Ru2Co5 (R-3m)
functional: r2SCAN
mean atomic volume: 11.9 Å^3/atom

layered perovskite Ti2La2O7 (P2_1)
functional: PBEsol
mean atomic volume: 12.5 Å^3/atom
observed: volume 12.65 Å³/atom (diffraction)

trigonal Sr2TeI2 (P-3m1)
functional: PET-OMat-S+D3(BJ) (machine-learned potential)
mean atomic volume: 41.2 Å^3/atom

tetragonal ordered Hf0.5Zr0.5ZnGa2 (I4/mmm), (110) in-plane biaxial strain of +0.5%
functional: PBEsol
mean atomic volume: 16.2 Å^3/atom

orthorhombic C3Te2 (Cmce), P = 4 GPa
functional: rev-vdW-DF2
mean atomic volume: 16.9 Å^3/atom

orthorhombic Cu4Lu3YC4 (Fmm2)
functional: SevenNet-l3i5 (machine-learned potential)
mean atomic volume: 15.5 Å^3/atom

trigonal BiSnCu2 (P-3m1), P-3m1-ordered, unlike-pair fraction 50%
functional: PET-OMat-S (machine-learned potential)
mean atomic volume: 20.6 Å^3/atom

YLiGa (C2/m)
functional: r2SCAN
remark: doubtful: two programs disagree under PBEsol
mean atomic volume: 20.7 Å^3/atom

In5P4Sb (I-4m2), -0.75% uniaxial strain along [001]
functional: r2SCAN
mean atomic volume: 27.4 Å^3/atom

rhombohedral HfSeBr2 (R3m)
functional: LDA
remark: doubtful: it relaxed to a cell whose proportions differ from the given one's by over 8%
mean atomic volume: 26.7 Å^3/atom

rhombohedral HfTaCa2O6 (R3)
functional: r2SCAN
mean atomic volume: 12.7 Å^3/atom

trigonal Nb2SrS6 (P-31m)
functional: PBEsol
mean atomic volume: 23.8 Å^3/atom

CsNa2BiSe4 (I-42m)
functional: PET-OMat-S (machine-learned potential)
mean atomic volume: 36.2 Å^3/atom

monoclinic C18H8N4S2 (C2/m), P = 1 GPa
functional: rVV10
remark: doubtful: the cell isn't fully relaxed
mean atomic volume: 10.0 Å^3/atom

orthorhombic Bi3InAu2 (Amm2)
functional: PBEsol
mean atomic volume: 25.4 Å^3/atom

C7H7ClO4 (P-1), +1.5% biaxial strain in the (010) plane
functional: r²SCAN+D3(BJ)
mean atomic volume: 10.1 Å^3/atom
observed: unstrained C7H7ClO4 (P-1): volume 10.36 Å³/atom (120 K, diffraction)

cubic Ti2MgO4 (Fd-3m), (111) in-plane biaxial strain of -1.2%
functional: r2SCAN
mean atomic volume: 10.7 Å^3/atom

Ni3Ti-type Pt3Ti, (0001) in-plane biaxial strain of -2%
functional: MEAM (force field)
mean atomic volume: 15.0 Å^3/atom
observed: unstrained Pt3Ti (P-3m1): volume 14.61 Å³/atom (diffraction)

cubic SiBr4 (I-43m)
functional: SevenNet-l3i5+D3(BJ) (machine-learned potential)
mean atomic volume: 39.3 Å^3/atom
observed: SiBr4 (P21/c): volume 33.91 Å³/atom (147 K, diffraction)

trigonal AgRuF6 (P-31c)
functional: r2SCAN
mean atomic volume: 14.7 Å^3/atom

orthorhombic Al2FeLa3O9 (Cmmm)
functional: PET-OMat-S (machine-learned potential)
mean atomic volume: 11.2 Å^3/atom

cubic W2TiTa (Fm-3m)
functional: vdW-DF2
mean atomic volume: 17.5 Å^3/atom

orthorhombic Mo5TaTi (Fmm2)
functional: PBEsol
mean atomic volume: 15.6 Å^3/atom

MoAu (Pm-3m)
functional: PBEsol
mean atomic volume: 16.3 Å^3/atom

rhombohedral MnFe3Si4 (R3)
functional: PET-OMat-S (machine-learned potential)
mean atomic volume: 11.1 Å^3/atom

monoclinic C24H28N2O4 (C2/c), P = 3 GPa
functional: r²SCAN+rVV10
mean atomic volume: 7.7 Å^3/atom
observed: C24H28N2O4 (C2/c) at ambient pressure: volume 9.47 Å³/atom (173 K, diffraction)

rhombohedral AlSb (R-3m), P = 2 GPa
functional: PET-OMAD-S (machine-learned potential)
mean atomic volume: 21.5 Å^3/atom
observed: AlSb (F-43m) at ambient pressure: volume 28.86 Å³/atom (diffraction)

tetragonal NiPt2Ta (I4/mmm), uniaxial strain ε = +2% along [001]
functional: r2SCAN
mean atomic volume: 14.6 Å^3/atom

monoclinic RhTiCoSe4 (Cm)
functional: PET-OMat-S (machine-learned potential)
mean atomic volume: 18.0 Å^3/atom

monoclinic AlPd2Ni3 (C2/m)
functional: EAM (force field)
mean atomic volume: 13.4 Å^3/atom

corundum-type V2O3 (R-3c), +2% uniaxial strain along [11-20]
functional: r2SCAN
mean atomic volume: 10.1 Å^3/atom
observed: unstrained V2O3 (R-3c): volume 9.91 Å³/atom (diffraction)

CoAl2 (I4/mmm)
functional: LDA
mean atomic volume: 12.3 Å^3/atom